N1 Zr2 (P42/mnm)
functional: rSCAN
remark: doubtful: it includes the strain energy of another functional's geometry
formation energy: -1.43 eV/atom

Nb2Mo4IrPt (Pm), -1.6% uniaxial strain along [010]
functional: DFT (LDA)
calculated band gap: 0.00 eV

TaMnNiAl (F-43m)
functional: DFT-PBE
volume: 13.4 Å³/atom

As1 Ga2 Sb1 (P-4m2), in the In2AsSb lattice
functional: MACE-MPA-0 (machine-learned potential)
bulk modulus: 18 GPa

B2PN (P-4m2)
functional: DFT-PBE
mean electron effective mass: 0.29 m_e

bcc Ni
functional: PET-OMat-S (machine-learned potential)
remark: doubtful: the cell is unstable against strain in DFT
elastic constant C11: 155.2 GPa
elastic constant C12: 222.4 GPa
elastic constant C44: 156.4 GPa

K2 O5 Si2 (I41/a)
functional: PBE+D3(BJ)
remark: doubtful: it includes the strain energy of another functional's geometry
formation energy: -2.62 eV/atom
lab value: K2 O5 Si2 (phase not stated): formation enthalpy -574.7 kcal/mol, or -2.769 eV/atom (single crystal, 298 K)

Cd1 O2 Zn1 (P3m1), biaxial ε∥ = +2.4%, (0001) plane
functional: PBE+D3(BJ)
remark: without LO-TO splitting
highest zone-center phonon frequency: 506 cm-1

Ag1 H2 Li1 O2 (Pm)
functional: DFT-PBE
density of states within about 0.2 eV of the Fermi level: 0.024 states/eV per atom

tetradymite-type Sb2SeTe2, biaxial ε∥ = -1.6%, (0001) plane
functional: r²SCAN+D3(BJ)
volume: 30.4 Å³/atom
lab value: unstrained Sb2SeTe2 (R-3m): volume 30.32 Å³/atom (302 K, diffraction)

Au2 In1 Pd1 Sn4 (Pmn21), under 0.5 GPa pressure
functional: DFT-r2SCAN
lattice constant a: 4.346 Å
lattice constant b: 11.02 Å
lattice constant c: 7.900 Å
density: 9.569 g/cm³
mean distance to the nearest neighbour: 2.764 Å
mean distance from the Pd site to its 8 nearest neighbours: 2.806 Å

Nb4 Si1 V1 (P4/mcc)
functional: DFT (LDA)
density of states within about 0.4 eV of the Fermi level: 1.160 states/eV per atom

Hf1 N2 Ti1 (C2), biaxial ε∥ = +2.4%, (001) plane
functional: PET-MAD-S 1.6 (machine-learned potential)
energy relative to the unstrained cell: 14.66 meV/atom
mean in-plane stress, positive in tension: 9.126 GPa

cubic K2SiF6, biaxial ε∥ = +1%, (001) plane
functional: DFT-r2SCAN
calculated band gap: 8.53 eV
lab value: unstrained K2SiF6 (Fm-3m): optical gap 9.6 eV (powder, 7.3 K, exciton peak in synchrotron VUV luminescence excitation spectrum)

Pt1 S1 (P42/mmc), biaxial ε∥ = +3%, (100) plane
functional: rev-vdW-DF2
lowest optical phonon at the zone centre (negative if imaginary): 99.44 cm⁻¹

C1 Ge3 Si3 (Cm), +2% axial strain along [001] at fixed cross-section
functional: DFT-PBEsol
calculated band gap: 0.00 eV

2H-AlN, -0.75% uniaxial strain parallel to [11-20]
functional: DFT-PBEsol
static dielectric constant: 8.6
lab value: unstrained AlN (wurtzite, P63mc): static permittivity 8.5 (300 K)

Y2GeHfO7 (Cm)
functional: DFT-PBE
bulk modulus: 113 GPa

Ge2ZrTiO6 (R3m)
functional: DFT-r2SCAN
calculated band gap: 2.65 eV

K3NaCr2O8 (P-3m1), at 1.5 GPa
functional: DFT-PBEsol
volume: 14.9 Å³/atom
lab value: K3NaCr2O8 (P-3m1) at ambient pressure: volume 15.96 Å³/atom (diffraction)

Cd1 Se4 Y2 (P3m1), under 0.5 GPa pressure
functional: SevenNet-0 (machine-learned potential)
lowest optical phonon at the zone centre (negative if imaginary): -25.25 cm⁻¹

Ge5Si3 (R3m), +1.5% biaxial strain in the (0001) plane
functional: DFT (LDA)
lattice constant a: 3.976 Å
lattice constant c: 76.23 Å
density: 4.272 g/cm³
mean distance to the nearest neighbour: 2.397 Å
shortest distance from Si to its first shell of neighbours: 2.350 Å
longest distance from Si to its first shell of neighbours: 2.417 Å

LiRuCd2 (Fm-3m)
functional: DFT-PBE
mean Fermi velocity: 4.324 10⁵ m/s
shear modulus (Hill average): 31.59 GPa
Young's modulus (Hill average): 84.48 GPa
elastic constant C11: 103.1 GPa
elastic constant C12: 78.17 GPa
elastic constant C44: 57.70 GPa

Ge1 In2 O7 Si1 (Cm), +0.8% uniaxial strain parallel to [001]
functional: DFT-PBE
mean electron effective mass: 0.30 m_e